Calculated properties

Compound  Space group  Case  Theory  Remark  Result  observed
Ba2CdMgSe6Zn2  C2/m  (010) biaxial strain, ε = -0.8%  HSE06  -  calculated band gap 2.79 eV  -
chalcopyrite N2SiZn  -  (001) biaxial strain, ε = -1.2%  r2SCAN  -  strain normal to the (001) plane 1.293 %  -
BeZn3S2Se2  Amm2  -  r2SCAN  -  mean electron effective mass 0.22 electron masses  -
wurtzite MgO  P63mc  -  r2SCAN  -  volume 11.7 Å³ per atom  MgO (Fm-3m): volume = 9.34 Å³/atom (diffraction)
AsF5ORb2  I4mm  (110) biaxial strain, ε = +0.5%  r2SCAN  -  static dielectric constant 5.0  -
TiNbGaC  P-3m1  -  PBEsol  -  resistivity at 300 K 31.0 μΩ cm  -
NbSe4 (niobium selenide)  P4/mcc  -  LDA+SOC  -  density of states within about 0.2 eV of the Fermi level 0.273 states/eV per atom  -
LaMg  Imma  on the lattice of LaIn  LAK  -  density of states within about 0.2 eV of the Fermi level 0.986 states/eV per atom; mean Fermi velocity 3.060 10⁵ m/s  -
Mg2LaTaO6 (magnesium lanthanum tantalum oxide)  C2/m  -  r2SCAN  -  density 5.738 g/cm³; mean distance to the nearest neighbour 2.008 Å; lattice constant a 10.91 Å; lattice constant b 5.345 Å; lattice constant c 5.204 Å; β of the conventional cell 117.7 °  -
intermetallic YPd2Al3  P6/mmm  -  HISS  -  volume 17.4 Å³ per atom  -
Be2S3TeZn2  Cm  -  SevenNet-0 (machine-learned potential)  without LO-TO splitting  highest zone-center phonon frequency 491 cm⁻¹  -
InGa2N3  I-4m2  +3% uniaxial strain along [001]  MACE-MPA-0 (machine-learned potential)  -  volume 13.1 Å³ per atom  -
intermetallic Ba2MgInAl6  C222  -  PET-OMat-S (machine-learned potential)  -  transverse speed of sound in a polycrystal 2.843 km/s; elastic Debye temperature 319.0 K  -
intermetallic Nb2MoZn  P4/mmm  -  HSE06  without LO-TO splitting  highest zone-center phonon frequency 259 cm⁻¹  -
InGaN2 (indium gallium nitride)  R3m  at 4 GPa  PBEsol on HSE06 bands with spin–orbit coupling  -  electron mobility at 300 K (mean over directions) 2772 cm²/(V s); electron mobility at 300 K (in the basal plane) 2687 cm²/(V s); electron mobility at 300 K (along c) 2942 cm²/(V s); hole mobility at 300 K (mean over directions) 93.88 cm²/(V s); hole mobility at 300 K (in the basal plane) 122.2 cm²/(V s); hole mobility at 300 K (along c) 37.24 cm²/(V s)  -
L11 PdPt  R-3m  -  PBEsol  -  resistivity from phonons at 300 K (in the basal plane) 7.868 μΩ cm; resistivity from phonons at 300 K (along c) 8.508 μΩ cm; electron-phonon coupling constant λ 0.380; electrons' mean free path at 300 K 6.960 nm  -
intermetallic TiV2Mo  Fm-3m  -  PBEsol  -  bulk modulus 192 GPa  -
As4Ga5P  I-4  -  HISS  -  mean electron effective mass 0.09 electron masses  -
PbGe5  P3m1  -  revTPSS  -  calculated band gap 0.00 eV  -
Cs3Li2I5  Imm2  -  PET-OMAD-S (machine-learned potential)  -  formation energy -1.54 eV per atom  -
intermetallic YAu5  F-43m  -  HSE06  -  bulk modulus 126 GPa  -
CaTlSbCl6  P312  -  MVS  -  mean electron effective mass 1.29 electron masses  -
Mn2CoGe (manganese cobalt germanide)  F-43m  +1.5% shear deformation between [110] and [001]  PBEsol  doubtful  lowest optical phonon at the zone centre (negative if imaginary) 214.3 cm⁻¹  -
AlB2GaP4  Amm2  (001) biaxial strain, ε = -3%  HSE06  -  lowest optical phonon at the zone centre (negative if imaginary) 105.0 cm⁻¹  -
TiTaAl2  Cmmm  -  PBEsol  without LO-TO splitting  highest zone-center phonon frequency 336 cm⁻¹  -
Al2CuISe3  Cm  at 4 GPa  r2SCAN  -  lowest optical phonon at the zone centre (negative if imaginary) 40.52 cm⁻¹; mean electronic relative permittivity 6.037; long-wavelength refractive index (mean over directions) 2.457  -
CGe7  Cm  -  GFN1-xTB (tight binding)  -  volume 21.3 Å³ per atom  -
sphalerite (SZn)  -  -  PBEsol+D3(BJ)  -  volume 18.7 Å³ per atom  volume = 19.09 Å³/atom (diffraction)
W4Se5Te3  P3m1  -  BEEF-vdW  -  formation energy -0.29 eV per atom  -
Al4As4HgS  R3m  using the HgGa4As4S cell parameters  HISS  -  calculated smallest direct gap 2.486 eV  -
intermetallic Ag2Au  I4/mmm  +3% (001) biaxial strain, out-of-plane dimension fixed  HLE17  -  density of states within about 0.2 eV of the Fermi level 0.237 states/eV per atom; mean Fermi velocity 12.75 10⁵ m/s  -
PbTa2O6 (lead tantalum oxide)  P4/mmm  -  LDA  without LO-TO splitting  highest zone-center phonon frequency 897 cm⁻¹  -